{"compound": "D024 Pt3Ti", "system": "+1% biaxial strain in the (10-10) plane", "method": "PET-OMAD-S (machine-learned potential)", "mean atomic volume [Å3/atom]": 15.0, "experimental value": "unstrained Pt3Ti (P-3m1): volume = 14.61 Å³/atom (diffraction)"}
{"compound": "HgMg2Se2Te", "space_group": "Cmc21", "method": "PET-MAD-S 1.6 (machine-learned potential)", "mean atomic volume [Å3/atom]": 29.5}
{"compound": "CaSe", "space_group": "P63/mmc", "method": "GGA-PBEsol", "mean atomic volume [Å3/atom]": 25.7}
{"compound": "AsLi2S4Tl", "space_group": "I-42m", "system": "+1.5% biaxial strain in the (100) plane", "method": "GGA-PBEsol", "mean atomic volume [Å3/atom]": 22.0}
{"compound": "C3H20Cl2N2O5Pt", "space_group": "P-1", "system": "at 2 GPa", "method": "HSE06+D3(BJ)", "mean atomic volume [Å3/atom]": 8.1, "experimental value": "C3H20Cl2N2O5Pt (P-1) at ambient pressure: volume = 9.32 Å³/atom (150 K, diffraction)"}
{"compound": "V2Co", "space_group": "I4/mcm", "method": "SevenNet-0 (machine-learned potential)", "mean atomic volume [Å3/atom]": 12.7}
{"compound": "Cu9Ni", "space_group": "Cm", "system": "-2% uniaxial strain along [001]", "method": "MEAM (force field)", "mean atomic volume [Å3/atom]": 11.7}
{"compound": "K2LiYb3S6", "space_group": "C2/m", "method": "HSE12", "mean atomic volume [Å3/atom]": 24.4}
{"compound": "Al6CoCu3", "space_group": "P3m1", "method": "mBEEF", "mean atomic volume [Å3/atom]": 14.0}
{"compound": "Al4In2N5Sb", "space_group": "P3m1", "method": "r2SCAN+D4", "mean atomic volume [Å3/atom]": 14.6}
{"compound": "InLiO2", "space_group": "P63/mmc", "method": "MACE-MPA-0 (machine-learned potential)", "mean atomic volume [Å3/atom]": 14.0}
{"compound": "CoGaMn", "space_group": "I4mm", "method": "PET-OMat-S (machine-learned potential)", "mean atomic volume [Å3/atom]": 12.8}
{"compound": "PbSnGePAs", "space_group": "P1", "method": "r²SCAN", "mean atomic volume [Å3/atom]": 26.8}
{"compound": "F6PtSr", "space_group": "Fm-3m", "system": "+4.5% biaxial strain in the (001) plane", "method": "SevenNet-0 (machine-learned potential)", "mean atomic volume [Å3/atom]": 22.6}
{"compound": "Be2CdHgS4", "space_group": "I-42m", "method": "GGA-PBEsol", "mean atomic volume [Å3/atom]": 19.0}
{"compound": "Cr5Nb6Ni", "space_group": "Immm", "method": "GGA-PBEsol", "mean atomic volume [Å3/atom]": 14.3}
{"compound": "SeTe2", "space_group": "R3m", "system": "-1.2% biaxial strain in the (0001) plane", "method": "HSE06+D3", "mean atomic volume [Å3/atom]": 30.2}
{"compound": "Fe8MnPd4Pt3", "space_group": "P4mm", "method": "r²SCAN", "mean atomic volume [Å3/atom]": 13.7}
{"compound": "MoO3", "space_group": "Cmcm", "system": "+2% uniaxial strain along [100]", "method": "rev-vdW-DF2", "mean atomic volume [Å3/atom]": 12.9, "experimental value": "unstrained MoO3 (Pnma): volume = 12.68 Å³/atom (diffraction)"}
{"compound": "GeO2", "space_group": "Fm-3m", "method": "PBEsol+D3(BJ)", "mean atomic volume [Å3/atom]": 8.9, "experimental value": "GeO2 (P42/mnm): volume = 9.26 Å³/atom (diffraction)"}
{"compound": "AlCoGaY", "space_group": "Cmc21", "method": "GGA-PBEsol", "mean atomic volume [Å3/atom]": 16.9}
{"compound": "Zr6CN5", "space_group": "C2/m", "system": "+2% uniaxial strain along [010]", "method": "vdW-DF2", "mean atomic volume [Å3/atom]": 13.2}
{"compound": "Cu5Li4", "space_group": "I4/mmm", "method": "GGA-PBEsol", "mean atomic volume [Å3/atom]": 12.1}
{"compound": "BaFe4O7", "space_group": "P63/m", "system": "+2.25% uniaxial strain along [1-100]", "method": "HSE", "remark": "not the ground state", "mean atomic volume [Å3/atom]": 13.5, "experimental value": "unstrained BaFe4O7 (P63/m): volume = 13.27 Å³/atom (diffraction)"}